First-principles data

[r2SCAN] rock-salt TiN (space group Fm-3m), Na_Ti center, 1 in 27: cell parameter a = 4.245 angstrom, average nearest-neighbor distance at the 6-coordinate dopant site = 2.210 angstrom, change in average atomic volume = 0.370 %
[r2SCAN] 2H-AlCuO2, bismuth incorporated on the aluminum sublattice, sublattice concentration 1/8: cell parameter a = 2.969 angstrom, lattice parameter c = 11.34 angstrom, average nearest-neighbor distance at the 6-coordinate dopant site = 2.222 angstrom, change in average atomic volume = 9.263 %
[r2SCAN] tetragonal CuHfP2 (space group P4/nmm): cell parameter a = 3.581 angstrom, lattice parameter c = 9.235 angstrom
[r2SCAN] orthorhombic Cd7S3Se2Te2 (space group Imm2), Sb_Te center, 1 in 4: cell parameter a = 4.232 angstrom, unit-cell parameter b = 30.58 angstrom, lattice parameter c = 6.235 angstrom, average nearest-neighbor distance at the 4-coordinate dopant site = 2.764 angstrom, change in average atomic volume = -0.351 %
[r²SCAN+D3(BJ)] tetragonal MgSn7O8 (space group I4mm), Al_Sn center (site 4 of 7), 1 in 14: cell parameter a = 3.777 angstrom, lattice parameter c = 37.24 angstrom, average nearest-neighbor distance at the 4-coordinate dopant site = 1.839 angstrom, change in average atomic volume = -3.295 %
[r2SCAN] stannite Cu2ZnSiSe4: cell parameter a = 5.525 angstrom, lattice parameter c = 11.08 angstrom
[r²SCAN+D3(BJ)] rhombohedral Ta2W2O11 (space group R-3m): cell parameter a = 5.645 angstrom, lattice parameter c = 25.18 angstrom
[PBEsol] Ta7NbN6 (space group C2/m) (remark: doubtful: the k-mesh, or the interpolation on it, may be too coarse): cell parameter a = 6.151 angstrom, unit-cell parameter b = 8.554 angstrom, lattice parameter c = 6.170 angstrom
[r2SCAN] HfCo2Ga (space group Fm-3m): cell parameter a = 5.987 angstrom [measured: a = 6.032 Å (298 K)]
[rVV10] triclinic PdGeSe4 (space group P-1), Sb_Ge center, 1 in 6: cell parameter a = 3.747 angstrom, unit-cell parameter b = 6.143 angstrom, lattice parameter c = 6.464 angstrom, average nearest-neighbor distance at the 6-coordinate dopant site = 2.746 angstrom, change in average atomic volume = 1.242 %
[r²SCAN+D3(BJ)] monoclinic HfSeTe (space group C2/m): cell parameter a = 14.50 angstrom, unit-cell parameter b = 3.871 angstrom, lattice parameter c = 6.680 angstrom, crystallographic density D_x = 7.535 g/cm3, ⟨d_NN⟩ = 2.736 angstrom, lattice parameter β (conventional cell) = 115.2 degrees
[r2SCAN] SrRhAl4Si2 (space group P4/mmm), Ag substituting for Rh, 12.5% Ag: cell parameter a = 4.225 angstrom, lattice parameter c = 8.288 angstrom, average nearest-neighbor distance at the 8-coordinate dopant site = 2.619 angstrom, change in average atomic volume = 0.706 %
[r2SCAN] monoclinic Ta2Mo4C3 (space group C2/m): cell parameter a = 10.86 angstrom, unit-cell parameter b = 3.079 angstrom, lattice parameter c = 7.128 angstrom
[r²SCAN+D3(BJ)] Zr4S2Se5Te (space group P3m1), As substituting for S (site 1 of 2), 1 in 6: cell parameter a = 3.783 angstrom, lattice parameter c = 24.50 angstrom, average nearest-neighbor distance at the 3-coordinate dopant site = 2.666 angstrom, change in average atomic volume = -0.523 %
[r2SCAN] HfGeSiN4 (space group Cm), Ta substituting for Hf (6-fold site), 1 in 4: cell parameter a = 9.925 angstrom, unit-cell parameter b = 6.093 angstrom, lattice parameter c = 5.976 angstrom, average nearest-neighbor distance at the 6-coordinate dopant site = 2.091 angstrom, change in average atomic volume = -2.130 %
[r2SCAN] orthorhombic ZrCuGa (space group Pnma): cell parameter a = 6.523 angstrom, unit-cell parameter b = 4.149 angstrom, lattice parameter c = 7.248 angstrom
[HSE06] alpha-SrTa2O6, Ag_Sr center, 1 in 4: cell parameter a = 11.19 angstrom, unit-cell parameter b = 7.597 angstrom, lattice parameter c = 5.567 angstrom, average nearest-neighbor distance at the 8-coordinate dopant site = 2.677 angstrom, change in average atomic volume = -0.352 %
[r²SCAN+rVV10] 2H-WTe2 (space group P63/mmc), Ge_Te center, 1 in 16: cell parameter a = 3.553 angstrom, lattice parameter c = 14.08 angstrom, average nearest-neighbor distance at the 3-coordinate dopant site = 2.492 angstrom, change in average atomic volume = -0.128 %
[r2SCAN] tetragonal La5Cu2Bi (space group I4/mcm), Pb_Bi center, 1 in 4: cell parameter a = 8.404 angstrom, lattice parameter c = 13.58 angstrom, average nearest-neighbor distance at the 10-coordinate dopant site = 3.484 angstrom, change in average atomic volume = -0.087 %
[r2SCAN] tetragonal Ti5TaIr2 (space group P-4m2), Ru_Ir center, 1 in 8: cell parameter a = 5.029 angstrom, lattice parameter c = 5.003 angstrom, average nearest-neighbor distance at the 12-coordinate dopant site = 2.808 angstrom, change in average atomic volume = 0.044 %
[r2SCAN] tetragonal Pt2Pd9Cu (space group P4/mmm): cell parameter a = 3.894 angstrom, lattice parameter c = 11.64 angstrom
[r2SCAN] monoclinic In3Al5P6As2 (space group Pm), Pb_In center (site 2 of 3), 1 in 6: cell parameter a = 7.027 angstrom, unit-cell parameter b = 4.027 angstrom, lattice parameter c = 13.32 angstrom, average nearest-neighbor distance at the 4-coordinate dopant site = 2.682 angstrom, change in average atomic volume = 1.119 %
[r2SCAN] MgLa2Ir3Ge4 (space group C222), Sb substituting for Ge (site 1 of 3), 1 in 12: cell parameter a = 6.157 angstrom, unit-cell parameter b = 6.172 angstrom, lattice parameter c = 10.38 angstrom, average nearest-neighbor distance at the 4-coordinate dopant site = 2.586 angstrom, change in average atomic volume = 1.387 %
[r2SCAN] tetragonal Sc5Pt4Zn (space group P4/mmm): cell parameter a = 3.354 angstrom, lattice parameter c = 15.84 angstrom
[PBEsol] Mg4Pt2GaGe, slab cut parallel to the (11-20) plane, about 11 Å thick (on the ordered crystal's own axes): cell parameter a = 7.558 angstrom, unit-cell parameter b = 8.507 angstrom, ⟨d_NN⟩ = 2.624 angstrom, vertical distance between the top and bottom atoms = 9.084 angstrom
[r2SCAN] wurtzite-stannite Cu2CdSiS4, I_S center (site 1 of 3), 1 in 16: cell parameter a = 7.805 angstrom, unit-cell parameter b = 6.523 angstrom, lattice parameter c = 6.254 angstrom, average nearest-neighbor distance at the 4-coordinate dopant site = 2.847 angstrom, change in average atomic volume = 4.127 %
[r²SCAN+rVV10] orthorhombic W2TiMoS8 (space group Pmm2): cell parameter a = 3.200 angstrom, unit-cell parameter b = 12.28 angstrom, lattice parameter c = 5.588 angstrom, crystallographic density D_x = 5.805 g/cm3, ⟨d_NN⟩ = 2.404 angstrom, average distance between Ti and its 6 nearest neighbours = 2.421 angstrom
[HSE06] Cd3PI3 (space group Pm), Ag substituting for Cd (site 2 of 3), 1 in 12: cell parameter a = 7.330 angstrom, unit-cell parameter b = 4.490 angstrom, lattice parameter c = 7.852 angstrom, mean shortest interatomic distance from the doping site = 2.539 angstrom, change in average atomic volume = -1.099 %
[r2SCAN] tetragonal Mo2RuNi (space group P4/mmm), Mn_Ni center, 1 in 8: cell parameter a = 3.792 angstrom, lattice parameter c = 3.843 angstrom, average nearest-neighbor distance at the 12-coordinate dopant site = 2.725 angstrom, change in average atomic volume = 0.797 %
[r2SCAN] Zr3N2S (space group P63/mmc), Se substituting for S, 1 in 6: cell parameter a = 3.298 angstrom, lattice parameter c = 17.75 angstrom, average nearest-neighbor distance at the 6-coordinate dopant site = 2.700 angstrom, change in average atomic volume = 0.762 %
[r²SCAN+rVV10] rhombohedral In3Te4 (space group R-3m), Nb_In center (site 1 of 2), 1 in 12: cell parameter a = 4.284 angstrom, lattice parameter c = 40.90 angstrom, average nearest-neighbor distance at the 6-coordinate dopant site = 2.837 angstrom, change in average atomic volume = 0.126 %
[r2SCAN] cubic Y4PtGa12 (space group Im-3m): cell parameter a = 8.572 angstrom [measured: a = 8.53 Å (X-ray diffraction)]